{"compound": "ScAl4As5", "space_group": "I-4, No. 82", "method": "MACE-MPA-0 (machine-learned potential)", "bulk modulus [GPa]": 71}
{"compound": "Ba2HfZrP4", "space_group": "P2/m, No. 10", "method": "MACE-MPA-0 (machine-learned potential)", "bulk modulus [GPa]": 71}
{"compound": "LiSb3O4Cl2", "space_group": "Amm2", "method": "PBE0", "bulk modulus [GPa]": 51}
{"compound": "Ru3CuAl4", "space_group": "P4/mmm, No. 123", "method": "PBEsol", "bulk modulus [GPa]": 195}
{"compound": "BaAuInGe2", "space_group": "I4mm", "method": "PBEsol", "bulk modulus [GPa]": 66}
{"compound": "Zr4PtZn", "space_group": "Cmmm, No. 65", "method": "PBEsol", "bulk modulus [GPa]": 130}
{"compound": "Ca6InGaO2", "space_group": "Fm-3m, No. 225", "method": "MACE-MPA-0 (machine-learned potential)", "bulk modulus [GPa]": 53}
{"compound": "HfInSe", "space_group": "P4/nmm, No. 129", "method": "MACE-MPA-0 (machine-learned potential)", "bulk modulus [GPa]": 88}
{"compound": "NaYSSe", "space_group": "R3m", "method": "MACE-MPA-0 (machine-learned potential)", "bulk modulus [GPa]": 38}
{"compound": "TaTiMoP3", "space_group": "R3, No. 146", "method": "PBEsol", "bulk modulus [GPa]": 199}
{"compound": "La3Y3Mg2InAl3", "space_group": "Imm2, No. 44", "method": "PET-OMat-S (machine-learned potential)", "bulk modulus [GPa]": 47}
{"compound": "ScHfTaO6", "space_group": "P4_2nm, No. 102", "method": "PBEsol", "bulk modulus [GPa]": 213}
{"compound": "TiPdSi", "space_group": "P-62m, No. 189", "method": "PBEsol", "bulk modulus [GPa]": 182}
{"compound": "NiAs-type MgSe", "space_group": "P63/mmc", "experiment": "MgSe (Fm-3m): bulk modulus 62.8 GPa (powder, energy-dispersive X-ray diffraction under pressure)", "method": "r2SCAN", "bulk modulus [GPa]": 67}
{"compound": "ZrGe2O6", "space_group": "P-31m, No. 162", "method": "PET-MAD-S 1.6 (machine-learned potential)", "bulk modulus [GPa]": 223}
{"compound": "La2YCu3O6", "space_group": "C2/m", "method": "PBEsol", "bulk modulus [GPa]": 116}
{"compound": "Na3VS2Se2", "space_group": "Fmm2", "method": "PET-OMAD-S (machine-learned potential)", "bulk modulus [GPa]": 24}
{"compound": "Sn3Si2Ge", "space_group": "Imm2, No. 44", "method": "PBE0-1/3", "bulk modulus [GPa]": 67}
{"compound": "ZrTi5Ga2N2", "space_group": "Amm2, No. 38", "method": "PET-MAD-S 1.6 (machine-learned potential)", "bulk modulus [GPa]": 133}
{"compound": "cubic perovskite CsMgCl3", "method": "PET-MAD-S 1.6 (machine-learned potential)", "bulk modulus [GPa]": 35}
{"compound": "LiNi2IO6", "space_group": "R3", "method": "CAM-B3LYP", "bulk modulus [GPa]": 110}
{"compound": "GaPOS3", "space_group": "P1, No. 1", "method": "PBEsol", "bulk modulus [GPa]": 26}
{"compound": "CaRhSiN", "space_group": "P4/nmm, No. 129", "method": "PBEsol", "bulk modulus [GPa]": 126}
{"compound": "Li4Ba2Ca2SbAs3", "space_group": "Cm", "method": "PBEsol", "remark": "doubtful: it relaxed to a cell whose proportions differ from the given one's by over 8%", "bulk modulus [GPa]": 41}
{"compound": "SrCaPt2Ge2Si4", "space_group": "Amm2, No. 38", "method": "MACE-MPA-0 (machine-learned potential)", "bulk modulus [GPa]": 93}
{"compound": "MgZn3SeTe2S", "space_group": "Pm", "method": "PBEsol", "bulk modulus [GPa]": 52}
{"compound": "BaMn2P2O", "space_group": "P4/mmm, No. 123", "method": "PBEsol", "bulk modulus [GPa]": 72}
{"compound": "TiSiO4", "space_group": "I-4m2, No. 119", "method": "PBEsol", "bulk modulus [GPa]": 218}
{"compound": "Ti5Ir", "space_group": "P4/mmm", "method": "PBEsol", "bulk modulus [GPa]": 142}
{"compound": "Ag4Li2InGa", "space_group": "P4/mmm, No. 123", "method": "PET-OMat-S (machine-learned potential)", "bulk modulus [GPa]": 61}
{"compound": "MgZnGa", "space_group": "F-43m, No. 216", "method": "HSE06", "bulk modulus [GPa]": 52}
{"compound": "ordered Al0.4In0.6N", "space_group": "Imm2, No. 44", "method": "r2SCAN", "bulk modulus [GPa]": 166}